Calculated properties

ScBi2SbSe6 [Cm] was studied in r2SCAN meta-GGA, where its calculated energy gap equals 1.01 eV.

SrPdAs [Cmcm] was studied in DFT (PBEsol), where its atomic volume equals 23.1 Å3/atom.

Within HSE06 hybrid DFT, the (010) face of lanthanum tungsten molybdenum carbide (La2WMoC3) [Cm] (6.8 Å thick film) is found to have a vacuum work function of 2.77 eV.

In2CS [P-4m2] was studied in PBE0+SOC, where its calculated energy gap equals 1.87 eV.

Within SevenNet-l3i5 (machine-learned potential), Ca2Ag2SeTeF2 [P4mm] is found to have an atomic volume of 20.2 Å3/atom.

Within optB88-vdW, Bi3PS3 [P21/m] is found to have a calculated largest eigenvalue gap in the neighborhood of the Fermi level of 0.709 eV and a calculated occupied-unoccupied gap of 0.709 eV.

Within HSE06 hybrid DFT, the K-Cd-Bi compound K4CdBi2 [R-3m] is found to have a calculated energy gap of 0.83 eV.

Within SevenNet-l3i5 (machine-learned potential), Hf2ZrC2N [Cm] is found to have a speed of sound (shear waves, polycrystal) of 3.616 km s⁻¹ and a Debye characteristic temperature from elastic data of 514.8 K.

Within DFT (PBEsol), lanthanum rhodium cobalt arsenide (La2RhCo3As4) [P-4m2] is found to have a heat of formation of -0.87 eV/atom.

A neutral Ga vacancy (VGa) in ordered Sc0.5Ga0.25Al0.25N [C2/m] (32 atoms per supercell, pure elements as reference) was studied in r2SCAN meta-GGA, where its defect formation energy equals 6.15 eV.

Within vdW-DF2, a substitutional Hf impurity at the Zr site (Hf(Zr)) in zirconium titanium vanadium carbide (Zr2Ti3VC6) [P4/mmm] (1/8 substitution) (remark: doubtful: it includes the strain energy of another functional's geometry) is found to have a substitution energy of -0.23 eV.

ordered MgS0.2Te0.8 [Imm2] was studied in r2SCAN meta-GGA, where its directional harmonic mean hole mass ⟨1/mh*⟩⁻¹ equals 0.616 m_e.

Within r2SCAN+rVV10, a neutral Au vacancy (VAu) in a sheet of gold cobalt fluoride (AuCoF6) (32-atom supercell) (remark: doubtful: the moment doesn't fit the electron count, so bands are partly filled on this k-mesh) is found to have a cell spin magnetic moment of 11.94 μ_B and a maximum local spin moment of 2.424 μ_B.

The (11-20) face of Sc-Zr-Rh-Zn compound ScZr2Rh4Zn [R-3m] (9.0 Å thick film) was studied in HSE06 hybrid DFT, where its vacuum work function equals 4.10 eV.

Within MACE-MPA-0 (machine-learned potential), the Nb-Mo compound Nb2Mo3 [R-3m] is found to have a softest optical mode frequency at q = 0 (negative if unstable) of 191.3 cm^-1.

Within DFT (PBEsol), the (110) face of Co-Cu-Al compound Co3CuAl4 [P4/mmm] (6.0 Å thick film) is found to have a vacuum work function of 4.85 eV.

Within HSE06 hybrid DFT, barium strontium chromium fluoride (BaSr2CrF8) [P-1] is found to have a magnetic moment of 0.33 μ_B/atom.

Within HSE06 hybrid DFT, calcium hafnium nitride (CaHfN2) [R-3m] is found to have a calculated energy gap of 1.48 eV.

Within DFT (PBEsol), RbAgH2Br4(010) [I222] (8.1 Å thick film) (remark: doubtful: the cells may differ in a second way, such as a distortion that only some of them made, so their differences needn't come from the stated change) is found to have a surface energy of 0.06 J m-2.

Within EAM (force field), the Ni-Ag-Cu compound NiAgCu2 [R3m] is found to have a softest optical mode frequency at q = 0 (negative if unstable) of 32.07 cm^-1.

Within PET-MAD-S 1.6 (machine-learned potential), the Ta-Mo compound TaMo6 [R-3m] is found to have a polycrystalline shear modulus in the Voigt-Reuss-Hill approximation of 93.44 GPa, a VRH Young's modulus of 238.0 GPa, an elastic stiffness coefficient c11 of 297.7 GPa, an elastic stiffness coefficient c12 of 111.1 GPa, an elastic stiffness coefficient c13 of 116.4 GPa and an elastic stiffness coefficient c33 of 295.1 GPa.

In2SnO5 [Cmcm] was studied in MACE-MPA-0+D3(BJ) (machine-learned potential) (remark: without LO-TO splitting), where its highest optical phonon frequency at Γ equals 710 cm^-1.

Experiment gives Mg2GeO4 (Fd-3m) a volume of 10.01 Å³/atom (diffraction). Mg2GeO4 [R-3] was studied in SevenNet-l3i5 (machine-learned potential), where its atomic volume equals 13.8 Å3/atom.

Within r2SCAN meta-GGA, the Ni-In-Bi compound Ni2In2Bi [P3m1] is found to have a softest optical mode frequency at q = 0 (negative if unstable) of 30.43 cm^-1.